crystal  symmetry  case  theory  remark  result  measured
In2TeSe2  #109  temperature: 300  Boltzmann equation in PBEsol  -  PBEsol-BTE ⟨κ_lat⟩ at room temperature 0.57 W/mK; smallest eigenvalue of κ_lat (PBEsol, phonon BTE, T = 300 K) 0.52 W/mK; max/min anisotropy ratio of κ_lat at room temperature from Boltzmann transport calculations using the PBEsol functional 1.15; mean frequency-normalised phonon broadening at room temperature from Boltzmann transport with the PBEsol functional 4.31 %; fraction of lattice thermal conductivity due to wave-like tunneling at room temperature from the Boltzmann transport equation with PBEsol 14.06 %  -
Ga2Ge2S5  Pna21  temperature: 300  Boltzmann equation in PBEsol  -  PBEsol-BTE ⟨κ_lat⟩ at room temperature 1.87 W/mK; smallest eigenvalue of κ_lat (PBEsol, phonon BTE, T = 300 K) 1.40 W/mK; max/min anisotropy ratio of κ_lat at room temperature from Boltzmann transport calculations using the PBEsol functional 1.60; mean frequency-normalised phonon broadening at room temperature from Boltzmann transport with the PBEsol functional 1.54 %; fraction of lattice thermal conductivity due to wave-like tunneling at room temperature from the Boltzmann transport equation with PBEsol 9.43 %  -
Ca3CdO4  #59  temperature: 300  Boltzmann equation in PBEsol  -  PBEsol-BTE ⟨κ_lat⟩ at room temperature 12.83 W/mK; smallest eigenvalue of κ_lat (PBEsol, phonon BTE, T = 300 K) 7.83 W/mK; max/min anisotropy ratio of κ_lat at room temperature from Boltzmann transport calculations using the PBEsol functional 2.76; mean frequency-normalised phonon broadening at room temperature from Boltzmann transport with the PBEsol functional 2.11 %; fraction of lattice thermal conductivity due to wave-like tunneling at room temperature from the Boltzmann transport equation with PBEsol 2.72 %  -
Bi3GaS6  #36  temperature: 300  Boltzmann equation in PBEsol  -  PBEsol-BTE ⟨κ_lat⟩ at room temperature 0.86 W/mK; smallest eigenvalue of κ_lat (PBEsol, phonon BTE, T = 300 K) 0.67 W/mK; max/min anisotropy ratio of κ_lat at room temperature from Boltzmann transport calculations using the PBEsol functional 1.54; mean frequency-normalised phonon broadening at room temperature from Boltzmann transport with the PBEsol functional 4.46 %; fraction of lattice thermal conductivity due to wave-like tunneling at room temperature from the Boltzmann transport equation with PBEsol 27.13 %  -
rock-salt GaN  Fm-3m  temperature: 300, grain: 50  Boltzmann equation in PBEsol  -  PBEsol-BTE ⟨κ_lat⟩ at room temperature 8.86 W/mK; smallest eigenvalue of κ_lat (PBEsol, phonon BTE, T = 300 K) 8.86 W/mK; max/min anisotropy ratio of κ_lat at room temperature from Boltzmann transport calculations using the PBEsol functional 1.00; mean frequency-normalised phonon broadening at room temperature from Boltzmann transport with the PBEsol functional 6.69 %; fraction of lattice thermal conductivity due to wave-like tunneling at room temperature from the Boltzmann transport equation with PBEsol 6.65 %; mean phonon thermal conductivity κph at room temperature and 50 nm grain size from the Boltzmann transport equation with PBEsol force constants 5.87 W/mK  GaN (wurtzite, P63mc): thermal conductivity = 2 W/(cm K)
MgHg3S4  I-42m  temperature: 300  Boltzmann equation in PBEsol  -  PBEsol-BTE ⟨κ_lat⟩ at room temperature 0.89 W/mK; smallest eigenvalue of κ_lat (PBEsol, phonon BTE, T = 300 K) 0.88 W/mK; max/min anisotropy ratio of κ_lat at room temperature from Boltzmann transport calculations using the PBEsol functional 1.03; mean frequency-normalised phonon broadening at room temperature from Boltzmann transport with the PBEsol functional 4.47 %; fraction of lattice thermal conductivity due to wave-like tunneling at room temperature from the Boltzmann transport equation with PBEsol 15.57 %  -
RbGdCdTe3  #63  temperature: 300  Boltzmann equation in PBEsol  without scattering by spins  PBEsol-BTE ⟨κ_lat⟩ at room temperature 0.664 W/mK; smallest eigenvalue of κ_lat (PBEsol, phonon BTE, T = 300 K) 0.24 W/mK; max/min anisotropy ratio of κ_lat at room temperature from Boltzmann transport calculations using the PBEsol functional 4.55  -
chalcopyrite ZGP  -  temperature: 300  Boltzmann equation in PBEsol  -  PBEsol-BTE ⟨κ_lat⟩ at room temperature 40.63 W/mK; smallest eigenvalue of κ_lat (PBEsol, phonon BTE, T = 300 K) 40.57 W/mK; max/min anisotropy ratio of κ_lat at room temperature from Boltzmann transport calculations using the PBEsol functional 1.00; mean frequency-normalised phonon broadening at room temperature from Boltzmann transport with the PBEsol functional 0.59 %; fraction of lattice thermal conductivity due to wave-like tunneling at room temperature from the Boltzmann transport equation with PBEsol 0.56 %  thermal conductivity = 0.35 W/(cm K) (chalcopyrite, single crystal)
Ni2SiO4  Fd-3m  temperature: 300  Boltzmann equation in PBEsol  without scattering by spins  PBEsol-BTE ⟨κ_lat⟩ at room temperature 22.00 W/mK; smallest eigenvalue of κ_lat (PBEsol, phonon BTE, T = 300 K) 22.00 W/mK; max/min anisotropy ratio of κ_lat at room temperature from Boltzmann transport calculations using the PBEsol functional 1.00  -
zinc-blende GaAs  F-43m  temperature: 300  Boltzmann equation in PBEsol  -  PBEsol-BTE ⟨κ_lat⟩ at room temperature 38.04 W/mK; smallest eigenvalue of κ_lat (PBEsol, phonon BTE, T = 300 K) 38.04 W/mK; max/min anisotropy ratio of κ_lat at room temperature from Boltzmann transport calculations using the PBEsol functional 1.00; mean frequency-normalised phonon broadening at room temperature from Boltzmann transport with the PBEsol functional 0.70 %; fraction of lattice thermal conductivity due to wave-like tunneling at room temperature from the Boltzmann transport equation with PBEsol 0.00 %  thermal conductivity = 0.46 W/(cm K) (high resistivity)
chalcopyrite ZnSnP2  I-42d  temperature: 300  Boltzmann equation in PBEsol  -  PBEsol-BTE ⟨κ_lat⟩ at room temperature 39.06 W/mK; smallest eigenvalue of κ_lat (PBEsol, phonon BTE, T = 300 K) 38.57 W/mK; max/min anisotropy ratio of κ_lat at room temperature from Boltzmann transport calculations using the PBEsol functional 1.04; mean frequency-normalised phonon broadening at room temperature from Boltzmann transport with the PBEsol functional 0.37 %; fraction of lattice thermal conductivity due to wave-like tunneling at room temperature from the Boltzmann transport equation with PBEsol 0.41 %  thermal conductivity = 4.2 W/(m K) (polycrystal, 300 K, flash thermal diffusivity)
Cd3Te2Se  Cc  temperature: 300  Boltzmann equation in PBEsol  -  PBEsol-BTE ⟨κ_lat⟩ at room temperature 4.06 W/mK; smallest eigenvalue of κ_lat (PBEsol, phonon BTE, T = 300 K) 3.81 W/mK; max/min anisotropy ratio of κ_lat at room temperature from Boltzmann transport calculations using the PBEsol functional 1.12; mean frequency-normalised phonon broadening at room temperature from Boltzmann transport with the PBEsol functional 3.26 %; fraction of lattice thermal conductivity due to wave-like tunneling at room temperature from the Boltzmann transport equation with PBEsol 3.61 %  -
ZnIn2SnP4  #121  temperature: 300  Boltzmann equation in PBEsol  -  PBEsol-BTE ⟨κ_lat⟩ at room temperature 38.36 W/mK; smallest eigenvalue of κ_lat (PBEsol, phonon BTE, T = 300 K) 38.27 W/mK; max/min anisotropy ratio of κ_lat at room temperature from Boltzmann transport calculations using the PBEsol functional 1.01; mean frequency-normalised phonon broadening at room temperature from Boltzmann transport with the PBEsol functional 0.37 %; fraction of lattice thermal conductivity due to wave-like tunneling at room temperature from the Boltzmann transport equation with PBEsol 0.24 %  -
YCrB4  #55  temperature: 300  Boltzmann equation in PBEsol  without scattering by spins  PBEsol-BTE ⟨κ_lat⟩ at room temperature 57.01 W/mK; smallest eigenvalue of κ_lat (PBEsol, phonon BTE, T = 300 K) 53.88 W/mK; max/min anisotropy ratio of κ_lat at room temperature from Boltzmann transport calculations using the PBEsol functional 1.10  -
Ag2ZnSiTe4  #121  temperature: 300  Boltzmann equation in PBEsol  without scattering by electrons  PBEsol-BTE ⟨κ_lat⟩ at room temperature 1.64 W/mK; smallest eigenvalue of κ_lat (PBEsol, phonon BTE, T = 300 K) 1.34 W/mK; max/min anisotropy ratio of κ_lat at room temperature from Boltzmann transport calculations using the PBEsol functional 1.34  -
ordered Mg0.5Zn0.5O  #156  temperature: 300  Boltzmann equation in PBEsol  -  PBEsol-BTE ⟨κ_lat⟩ at room temperature 41.89 W/mK; smallest eigenvalue of κ_lat (PBEsol, phonon BTE, T = 300 K) 32.31 W/mK; max/min anisotropy ratio of κ_lat at room temperature from Boltzmann transport calculations using the PBEsol functional 1.44; mean frequency-normalised phonon broadening at room temperature from Boltzmann transport with the PBEsol functional 0.90 %; fraction of lattice thermal conductivity due to wave-like tunneling at room temperature from the Boltzmann transport equation with PBEsol 0.00 %  -